- Fe₃Co₃Zn₂C₂ (space group P4mm, #99), -2% biaxial strain in the (001) plane: SevenNet-l3i5 (machine-learned potential) volume 10.4 Å³ per atom
- NdIr3B2 (space group P6/mmm), +1.2% uniaxial strain along [11-20]: DFT-PBEsol volume 13.4 Å³ per atom
- magnesium germanium nitride (space group R3m, #160), -0.8% biaxial strain in the (0001) plane: WC volume 12.1 Å³ per atom
- TiTaNbN3 (space group Pmm2), -2% uniaxial strain along [001]: PET-MAD-S 1.6 (machine-learned potential) volume 10.3 Å³ per atom
- Na₂Be₂AsSb (space group P-6m2, #187): SCAN volume 20.8 Å³ per atom
- WTi₃O₈ (space group C222, #21), -1.5% biaxial strain in the (010) plane: SevenNet-l3i5 (machine-learned potential) volume 12.3 Å³ per atom
- In₄Al₂N₃Sb₃ (space group Cm, #8): DFT (LDA) volume 20.1 Å³ per atom
- Y₂Sc₄InN₇ (space group Cm, #8), -2.25% uniaxial strain along [100]: DFT (LDA) volume 11.9 Å³ per atom
- Ti₃Co₃GeSi₂ (space group P-6, #174): DFT (LDA) volume 12.5 Å³ per atom
- W3SnS5Se3 (space group P3m1), -4.5% uniaxial strain along [11-20]: GFN1-xTB (tight binding) (remark: doubtful: it relaxed to a cell whose proportions differ from the given one's by over 8%) volume 17.4 Å³ per atom
- AuIn₂Sb₂ (space group P-1, #2), +1.5% biaxial strain in the (001) plane: DFT-PBEsol volume 25.0 Å³ per atom
- MgZnGe₂O₆ (space group R3, #146): SevenNet-l3i5 (machine-learned potential) volume 10.2 Å³ per atom
- VAg₃ (space group Pm-3m, #221): DFT-PBE volume 17.7 Å³ per atom
- Ti3CoPd2Ge3 (space group Amm2): SevenNet-0 (machine-learned potential) volume 15.2 Å³ per atom
- lutetium monosulfide (space group P6₃/mmc, #194): PBE+D3 volume 19.4 Å³ per atom; vs observed: LuS (Fm-3m): volume = 18.85 Å³/atom (diffraction)
- Sn₃GeSi₃ (space group Cm, #8): DFT-PBEsol volume 26.0 Å³ per atom